Simulation summary

| crystal | symmetry | system | theory | remark | V/N [Å3/atom] | expt. |
|---|---|---|---|---|---|---|
| Cu3 La4 Zn1 | P4/mmm | at a pressure of 8 GPa | GGA-PBEsol | - | 21.1 | - |
| Cs1 H2 Rb1 S2 | Pm | -0.75% isotropic strain within the (100) plane | PET-OMat-S (machine-learned potential) | - | 30.0 | - |
| Sc2GaN3 | Immm | +1.2% biaxial strain in the (001) plane | GGA-PBEsol | - | 10.8 | - |
| YCoH6 | R-3m | - | rVV10 | - | 7.5 | - |
| O6 Pb3 Sn1 | R3 | - | GGA-PBEsol | - | 18.0 | - |
| NiTeO | P4/nmm | - | HSE12s | doubtful: it relaxed to a cell whose proportions differ from the given one's by over 8% | 21.5 | - |
| Cd3 Hg1 Te6 Zn2 | Cm | +1% isotropic strain within the (100) plane | PET-MAD-S 1.6 (machine-learned potential) | - | 33.1 | - |
| Ca1 Mg3 O4 | Cmmm | - | PBEsol+D3(BJ) | - | 10.2 | - |
| In1 S2 Ta1 | P-6m2 | +2.4% [0001] uniaxial strain | HSE | - | 21.2 | - |
| KAgMgSeS | P-1 | - | SOGGA | - | 25.3 | - |
| In4AlPAs4 | Imm2 | - | r²SCAN+rVV10 | - | 26.4 | - |
| Mo4Al3 | P6/mmm | - | TM | - | 14.8 | - |
| Al1 Si2 Y2 | Immm | - | HSE | - | 20.2 | volume 20.17 Å³/atom (diffraction) |
| As1 Bi2 Sb5 Ti4 | Amm2 | - | HSEsol | - | 20.7 | - |
| ordered Zn0.5Cd0.5O | P4/mmm | +2.4% [001] uniaxial strain | GGA-PBEsol | - | 11.6 | - |
| C1 Zn2 | P63/mmc | - | HSE | - | 14.9 | - |
| Al4 Cu1 Zn1 | I41/amd | - | SevenNet-0 (machine-learned potential) | - | 17.1 | - |
| Sr3Zn3BiAs2H3 | R3 | at 5 GPa | mBEEF | - | 18.5 | - |
| Al1 Ga1 N4 Sc2 | P2/m | - | GGA-PBEsol | - | 10.0 | - |
| Hg2 S5 Sn2 Zn1 | R3m | - | r²SCAN | - | 27.7 | - |
| zinc-blende aluminum phosphide | F-43m | -0.5% isotropic strain within the (110) plane | WC | - | 20.4 | - |
| Cs1 Na1 O6 Ta2 | Fm-3m | - | r²SCAN | - | 13.2 | - |
| C5 Nb1 Si3 Ta1 | P3m1 | at a pressure of 6 GPa | HSE | - | 11.5 | - |
| Ag2 Ba2 Bi2 S1 Se5 | Pm | - | GGA-PBEsol | - | 27.6 | - |